Crystal & Symmetry & System & observed & Method & Result \\
\hline
Ge5Si3 & R3m & +1.2% uniaxial strain along [11-20] & - & DFT (PBEsol) & calculated energy band gap 0.32 eV \\
ClInO3Sr2 & P4/nmm & - & - & HSE06 hybrid DFT & calculated energy band gap 3.64 eV \\
Al2GaN3 & P-3m1 & strained +1.2% in shear between [0001] and [1-100] & Al2GaN3 (alloy, P63mc): band gap 4.87 eV (film, optical transmittance and reflectance) & DD-r2SCANH & calculated energy band gap 4.78 eV \\
zincblende aluminium nitride & - & -1% [110] uniaxial strain & unstrained AlN (P63mc): refractive index 2.2; unstrained AlN (zinc blende, F-43m): electronic permittivity 4.2 & DFT (PBEsol) & softest optical mode frequency at q = 0 (negative if unstable) 651.6 cm-1; ε_∞ (isotropic average) 4.643; static refractive index n(0) averaged over directions 2.155 \\
ordered Ba0.2Sr0.8Te & C2/m & - & - & DFT (PBEsol) & low-frequency dielectric constant 11.8 \\
Cs3FH2 & Immm & ε_biax = +1.5% in the (001) plane, all other strains zero & - & HSE06 hybrid DFT & calculated energy band gap 3.76 eV \\
zincblende cadmium(II) telluride & F-43m & strained +0.75% in shear between [110] and [001] & - & bond-order (force field) & ΔE vs. the undeformed cell 0.118 meV atom⁻¹; tangential stress 0.148 GPa \\
MnTe4Zn3 & P-42m & - & - & vdW-DF2 & magnetic moment per atom 0.00 μB per atom \\